crystal  symmetry  case  functional  remark  result  observed
Mg3FeSi2O8  Pmc21  +2% biaxial strain in the (001) plane, other dimensions held  r2SCAN  -  net moment 0.29 μB/atom  -
W₃MoO₁₂  P4  -0.5% equibiaxial strain in (001)  HSE06@PBE  -  calculated smallest direct gap 2.407 eV  -
LiRhPtBi  F4̄3m  external pressure of 9 GPa  PBE  -  mean Fermi velocity 3.080 10⁵ m/s  -
PbSrZrSnO₆  F4̄3m  -  PBEsol  -  energy of formation -2.44 eV/atom  -
GaB4N5  R3m  +2% biaxial strain in the (10-10) plane  r2SCAN+rVV10  -  hole mass (harmonic mean over directions) 0.864 m_e  -
PdNiSi2  Pmm2  -  PBE  doubtful  volume 13.2 Å³/atom  -
LaYAl₂O₆  R32  uniaxial [0001] strain of +2%, laterally clamped  r2SCAN  -  energy relative to the unstrained cell 4.895 meV/atom; uniaxial stress, positive in tension 7.696 GPa  -
cubic SrTiO₃  Pm3̄m  -  AM05  -  calculated band gap 1.78 eV  band gap = 3.25 eV (perovskite, indirect)
polarite (BiPd)  -  -0.8% equibiaxial strain in (100)  PBEsol  -  volume 20.8 Å³/atom  unstrained BiPd (Cmc21): volume = 20.90 Å³/atom (diffraction)
InGaS₂  P3̄m1  +0.75% equibiaxial strain in (0001)  PBE+D3(BJ)  -  lowest optical phonon at the zone centre (negative if imaginary) 20.01 cm⁻¹  -
Sc₆CoTe₂  P6̄2m  under uniaxial strain of -0.5% in the [0001] direction  LDA  -  density of states within about 0.2 eV of the Fermi level 1.258 states/eV per atom  -
Ga₂TeSe  -  ultrathin sheet, strained +1% along both in-plane axes  PBEsol  doubtful  ionization energy 5.59 eV  -
MnPt₂Ni₉  P4/mmm  -  PBEsol  -  volume 11.4 Å³/atom  -
CrHfCN  P4/mmm  -  LAK  -  net moment 0.64 μB/atom  -
InGaSe₂  P6̄m2  +0.8% equibiaxial strain in (0001)  PBE+D3(BJ)  -  hole mass (harmonic mean over directions) 0.124 m_e; energy relative to the unstrained cell 0.862 meV/atom; mean in-plane stress, positive in tension 0.695 GPa  -
KLaTe₂  R3̄m  uniaxial [11̄00] strain of +3%, laterally clamped  PBE  -  mean distance to the nearest neighbour 3.351 Å; shortest distance from K to its first shell of neighbours 3.618 Å; longest distance from K to its first shell of neighbours 3.682 Å  -
Cs4TlNbBr12  R-3m  -  SevenNet-l3i5 (machine-learned potential)  -  energy of formation -1.34 eV/atom  -
Sr₃VO₅  I4/mcm  -  PBE+U  -  volume 15.5 Å³/atom  -
WReS₄  P6̄m2  -  rev-vdW-DF2  -  lattice constant a 3.176 Å; lattice constant c 12.22 Å; density 7.748 g/cm³; mean distance to the nearest neighbour 2.411 Å  -
δ-WN  P-6m2  -  PBEsol  -  volume 10.0 Å³/atom  volume = 10.23 Å³/atom (diffraction)
SnSiO₄  P2₁  -  PBEsol  doubtful  hole mass (harmonic mean over directions) 5.162 m_e  -
In₃GaP₃Sb  Pmm2  -  rSCAN  doubtful: it includes the strain energy of another functional's geometry  energy of formation -0.31 eV/atom  -
Pt2Al3  P-3m1  at 4 GPa  revTPSS  -  density of states within about 0.2 eV of the Fermi level 0.173 states/eV per atom  -
Mg₄Zn₃O₇  R3̄m  R3̄m configuration, 14% heteroatomic pairs  PBE  -  energy of formation -2.11 eV/atom  -
LaScS₃  P3m1  -  r2SCAN  doubtful  hole mass (harmonic mean over directions) 0.550 m_e  -
Mo₂STe₃  Imm2  -  optB88-vdW  -  volume 25.5 Å³/atom  -
TaPtSe₄  C2/m  external pressure of 2 GPa  PBE+D3(BJ)  -  volume 20.7 Å³/atom  -
MgZr₂O₅  Cmcm  -  PBE  doubtful  hole mass (harmonic mean over directions) 1.202 m_e  -
K₂SbBiO₆  P4/mmm  external pressure of 4 GPa  revTPSS  -  density of states within about 0.2 eV of the Fermi level 0.215 states/eV per atom  -
In₃Ga₂AlN₆  Cm  -  HSE03  -  calculated band gap 1.60 eV  -
Sc₃AlN₄  P4̄3m  under uniaxial strain of +1.5% in the [110] direction  GW (G0W0 from PBE)  -  calculated band gap 3.46 eV  -
NaAgH₂O₂  Pm  -  PBE  -  density of states within about 0.2 eV of the Fermi level 0.044 states/eV per atom  -